Hf2Nb3AlN6 (space group Amm2, No. 38) / hybrid DFT (HSE06) / computed band-gap energy 0.00 eV
BaCa2Cu2Si2 (space group R-3m, No. 166) / MACE-MPA-0 (machine-learned potential) / modulus of rigidity (Hill average) 17.57 GPa / Hill-averaged Young's modulus 42.95 GPa / elastic stiffness constant C11 71.52 GPa / elastic stiffness constant C12 13.01 GPa / elastic stiffness constant C13 13.36 GPa / elastic stiffness constant C33 29.26 GPa
MnMo5 (space group Cmmm, No. 65) / DFT-PBEsol (remark: not the ground state) / softest optical mode frequency at q = 0 (negative if unstable) 135.2 cm⁻¹
Rb3K2LiSb2 (space group R-3m, No. 166) / PET-OMAD-S (machine-learned potential) / ΔEf -0.43 eV atom⁻¹
ErSeI (space group Pmmn, No. 59) / rVV10 (remark: not the ground state) / lattice constant b 5.671 Å / density ρ 5.968 g/cm^3 / mean nearest-neighbour distance 2.917 Å
wolframite-type GaTaO4 (space group P2/c), +3% biaxial strain in the (001) plane / DFT (r2SCAN) (remark: doubtful) / hole effective mass (harmonic mean over directions) 1.654 m₀
CdSnSi2O7 (space group C2, No. 5) / MACE-MPA-0 (machine-learned potential) / V/N 12.4 Å³ per atom
Ba3Bi2O7 (space group I4/mmm, No. 139) / DFT (r2SCAN) / lattice parameter a 4.378 Å / unit-cell parameter c 22.18 Å / density ρ 7.357 g/cm^3 / mean nearest-neighbour distance 2.328 Å / maximum first-shell Ba–neighbour separation r_max 3.096 Å
Ca4BiSe2Cl (space group I4/mmm, No. 139) / hybrid DFT (HSE06) / computed lowest direct bandgap 1.946 eV
C18H22Al2O4Se2 (space group P-1) / r2SCAN+D3(BJ) / V/N 10.7 Å³ per atom [measured: volume 11.39 Å³/atom (163 K, diffraction)]
Cu2CdSnSe4 (space group Pmm2) / revTPSS / electronic density of states near the Fermi level (within about 0.2 eV) 0.082 states/eV per atom
L21 Ni2CuSn, +3% uniaxial strain along [110] / r2SCAN+SOC / computed band-gap energy 0.00 eV
Zr6In2N (space group P4/mmm, No. 123), +1% uniaxial strain along [110], other dimensions held / BEEF-vdW / computed band-gap energy 0.00 eV
AgNi3Au3In3 (space group P3m1) / DFT-PBEsol / computed band-gap energy 0.00 eV
ScIrCoGe (space group F-43m, No. 216) / PBEsol+SOC / electronic density of states near the Fermi level (within about 0.2 eV) 0.342 states/eV per atom / highest spin magnetic moment among all atomic sites 0.955 μ_B / max. abs. orbital moment on a single atom 0.018 μ_B
Ta2MoS2Se4 (space group P3m1) / HSEsol / computed band-gap energy 0.00 eV
Ti3NiS6 (space group R-3), -0.8% biaxial strain in the (0001) plane / DFT (r2SCAN) / lattice parameter a 5.836 Å / unit-cell parameter c 17.00 Å / density ρ 3.921 g/cm^3 / mean nearest-neighbour distance 2.381 Å / minimum distance from S to its nearest neighbors 2.368 Å / maximum first-shell S–neighbour separation r_max 2.448 Å [measured: unstrained Ti3NiS6 (R-3): a = 5.88, c = 16.98 Å (diffraction)]
HfTaNb (space group P3m1, No. 156) / DFT-PBEsol / V/N 18.7 Å³ per atom
MgGeO3 ilmenite / DFT (r2SCAN) / V/N 9.7 Å³ per atom [measured: volume 9.67 Å³/atom (diffraction)]
ordered Sn0.0625Ge0.125Si0.8125 (space group P-42m, No. 111) / DFT (r2SCAN) / lattice parameter a 5.533 Å / unit-cell parameter c 11.07 Å / density ρ 3.082 g/cm^3 / mean nearest-neighbour distance 2.379 Å
PtAlIn (space group P4/nmm) / rev-vdW-DF2 / electronic density of states near the Fermi level (within about 0.2 eV) 0.383 states/eV per atom
CI3F3Sn (space group C2/m, No. 12) / DFT (LDA) / conduction-band effective mass 1.17 m₀
ScCoC (space group P42/mmc, No. 131), spins alternating (110) planes / DFT (r2SCAN) (remark: doubtful) / net magnetic moment μ 0.00 μB per atom
Cd2InSbO6 (space group R3, No. 146) / optPBE-vdW / hole effective mass (harmonic mean over directions) 2.512 m₀ / modulus of rigidity (Hill average) 59.72 GPa / Hill-averaged Young's modulus 156.5 GPa / elastic stiffness constant C11 253.3 GPa / elastic stiffness constant C12 124.8 GPa